crystal	space group	observed	theory	remark	V/N [Å³/atom]
orthorhombic Ag2SnSeTe2	Cmc21, No. 36	-	DFT-HSE06	-	32
CdHgSe2	Cm	-	WC	-	28
orthorhombic ordered ZrS0.5Se1.5	Pmn21, No. 31	-	PET-OMAD-S+D3(BJ) (machine-learned potential)	-	22
Fe3S	I-4	-	PET-OMat-S (machine-learned potential)	-	11
monoclinic Pb4SnSSe4	C2/m, No. 12	-	DFT-PBEsol	-	27
monoclinic NiPd2Si4	C2/m, No. 12	-	DFT-r2SCAN	-	15
CmO	Fm-3m	-	DFT-HSE06	not the ground state	15
scheelite-type CaMoO4	I41/a	volume = 12.99 Å³/atom (298 K, diffraction)	PET-OMat-S (machine-learned potential)	-	13
tetragonal Ba2Al2P2N	I4/mmm, No. 139	-	DFT-PBEsol	-	24
Nb2TiSnS4Se4	C2/m	-	DFT (LDA)	-	20
triclinic InS	P-1, No. 2	InS (Pnnm): volume = 23.29 Å³/atom (diffraction)	HSE06+D3	doubtful: it relaxed to a cell whose proportions differ from the given one's by over 8%	25
tetragonal ordered SrSe0.8Te0.2	I4/m, No. 87	-	DFT-HSE06	-	32
monoclinic LaH2Cl	C2/m, No. 12	-	r2SCAN+D3(BJ)	-	17
rhombohedral PbPtF6	R-3m, No. 166	-	DFT-r2SCAN	-	14
orthorhombic Ta3FeIr4	Cmmm, No. 65	-	DFT-r2SCAN	-	15
CaCoF4	I41/a	-	DFT-r2SCAN	-	13